Computed values

compound & symmetry & case & functional & remark & result & observed \\
\hline
tetragonal KRb3Sr4Bi4 & #107 & - & rev-vdW-DF2 & - & calculated electronic band gap 0.6 eV & - \\
monoclinic InSb3SSe5 & #8 & - & optB88-vdW & doubtful & hole eff. mass (directional harmonic avg.) 0.406 m_e & - \\
monoclinic YLuSbTe & #12 & - & r2SCAN meta-GGA & - & average DOS within approximately ±0.4 eV of the Fermi level 0.390 states/eV per atom; highest Γ-point phonon frequency of the simulation cell 177.9 1/cm; alloy formation enthalpy from the R-3m parent compounds Y2SbTe and Lu2SbTe -0.132 meV/atom & - \\
rutile SnO2 & #136 & +3.6% [001] uniaxial strain & DFT (PBEsol) & - & V/N 12 Å³ per atom & unstrained SnO2 (P42/mnm): volume = 11.91 Å³/atom (diffraction) \\
orthorhombic SrNb2O6 & #55 & - & HSE06 hybrid DFT & - & V/N 13 Å³ per atom & SrNb2O6 (P21/c): volume = 13.18 Å³/atom (diffraction) \\
tetragonal AgCdHgGaTe4 & #82 & - & DFT (PBEsol) & - & ΔH_f -0.2 eV per atom & - \\
tetragonal Ba4CoCuAg2N2 & #139 & - & HSE06 hybrid DFT & - & ΔH_f -0.2 eV per atom & - \\
cubic CaGaH5 & #216 & - & DFT (PBEsol) & - & lowest zone-center optical phonon frequency (negative if imaginary) -82.42 1/cm; average electronic part of the relative permittivity 7.391; n_∞ (orientational average) 2.719; Δn (n_e − n_o) 0.000 & - \\
trigonal Sr3NbSn2O9 & #164 & - & MACE-MPA-0 (machine-learned potential) & - & ΔH_f -2.5 eV per atom & - \\
RbMgScCl6 & P312 & - & DFT (PBEsol) & doubtful & hole eff. mass (directional harmonic avg.) 2.986 m_e & - \\
rhombohedral Sc2MoAl3 & #166 & - & PET-OMAD-S (machine-learned potential) & - & C44 55.94 GPa; ν_VRH 0.273; v_L (polycrystal) 6.302 km/s; aggregate shear-wave velocity V_S 3.523 km/s; Debye temperature derived from elastic moduli 447.6 K & - \\
monoclinic Cs2RbTlF4 & #10 & - & PET-MAD-S 1.6+D3(BJ) (machine-learned potential) & - & Voigt–Reuss–Hill shear modulus 12.22 GPa; Young's modulus (Voigt–Reuss–Hill average) 32.30 GPa; ν_VRH 0.322; v_L (polycrystal) 2.919 km/s; aggregate shear-wave velocity V_S 1.496 km/s; Debye temperature derived from elastic moduli 172.9 K & - \\
trigonal Ga3BN3As & #156 & - & MACE-MPA-0 (machine-learned potential) & doubtful: the cell is unstable against strain in DFT & C44 10.84 GPa; ν_VRH 0.356; v_L (polycrystal) 4.666 km/s; aggregate shear-wave velocity V_S 2.208 km/s; Debye temperature derived from elastic moduli 312.4 K & - \\
PbF2 & Fm-3m & - & PET-OMAD-S (machine-learned potential) & - & ν_VRH 0.371; v_L (polycrystal) 3.425 km/s; aggregate shear-wave velocity V_S 1.551 km/s; Debye temperature derived from elastic moduli 202.1 K & Poisson's ratio = 0.334 (fluorite, 298 K, Hill average of single-crystal elastic constants, resonance), longitudinal speed of sound = 3.431 km/s (fluorite, single crystal, 300 K, Hill average of single-crystal constants, ultrasonic pulse), transverse speed of sound = 1.7 km/s (fluorite, 298 K, Hill average of single-crystal elastic constants, resonance), Debye temperature = 219 K (cubic) \\
orthorhombic Mg2TeO5 & #63 & - & r2SCAN meta-GGA & without LO-TO splitting & top zone-centre optical mode 851 1/cm & - \\
tetragonal WIr2Ni & #123 & - & DFT (PBEsol) & - & bulk elastic modulus 338 GPa & - \\
trigonal Rh2In3 & #164 & - & DFT-LDA & without LO-TO splitting & top zone-centre optical mode 212 1/cm & - \\
tetragonal Co2ZrGe2 & #139 & +0.8% isotropic strain within the (110) plane & r2SCAN meta-GGA & - & perpendicular strain ε_⊥ along the (110) normal -0.511 % & - \\
cubic Ni4SnSiO8 & #216 & - & HSE06 hybrid DFT & - & calculated electronic band gap 3.4 eV & - \\
tetragonal Sc2MgZn & #123 & - & HSE06 hybrid DFT & doubtful & average Fermi velocity 3.449 10⁵ m/s & - \\
MgSnO3 & R3c & - & PET-OMAD-S (machine-learned potential) & - & V/N 11 Å³ per atom & - \\
monoclinic Li2ZnSiS2Se2 & #5 & - & HSE06 hybrid DFT & - & calculated electronic band gap 3.3 eV & - \\
hexagonal VRuNi & #187 & - & optB86b-vdW & - & average DOS within approximately ±0.2 eV of the Fermi level 1.004 states/eV per atom; average Fermi velocity 2.841 10⁵ m/s & - \\
monoclinic CoPt2Ni & #10 & +2.4% isotropic strain within the (001) plane & DFT-LDA & - & V/N 13 Å³ per atom & - \\
cubic ScCu4Sn & #216 & - & HSE06 hybrid DFT & - & V/N 15 Å³ per atom & - \\
orthorhombic Ru3Sn2Si & #65 & - & r2SCAN meta-GGA & - & average DOS within approximately ±0.2 eV of the Fermi level 0.304 states/eV per atom & - \\
rhombohedral V2AlC & #160 & - & HSE06 hybrid DFT & doubtful: it includes the strain energy of another functional's geometry & ΔH_f -0.6 eV per atom & V2AlC (P63/mmc): formation enthalpy = -188 kJ/mol (give or take 0.037, at 298 K, from a reaction's equilibrium temperature) \\
tetragonal Ba2HfS2Se2 & #139 & +1.2% isotropic strain within the (001) plane & r2SCAN meta-GGA & without LO-TO splitting & top zone-centre optical mode 318 1/cm & - \\
cubic CaSiF6 & #225 & - & PET-MAD-S 1.6 (machine-learned potential) & without LO-TO splitting & top zone-centre optical mode 712 1/cm & - \\
monoclinic GaAl3N4 & #12 & -0.5% isotropic strain within the (001) plane & r2SCAN meta-GGA & - & a-axis lattice constant 9.532 Å; b-axis length 2.873 Å; unit cell dimension c 5.015 Å; mass density 5.071 g/cm3; average nearest-neighbor distance 2.020 Å; minimum distance from Ga to its nearest neighbors 2.067 Å & - \\
rhombohedral Mo2Ru4AgAl & #166 & - & DFT (PBEsol) & - & calculated electronic band gap 0.0 eV & - \\
tetragonal GdVO4 & #125 & uniaxially strained by -3% along [110], zero transverse strain & MACE-MPA-0+D3(BJ) (machine-learned potential) & - & lowest zone-center optical phonon frequency (negative if imaginary) 51.48 1/cm & - \\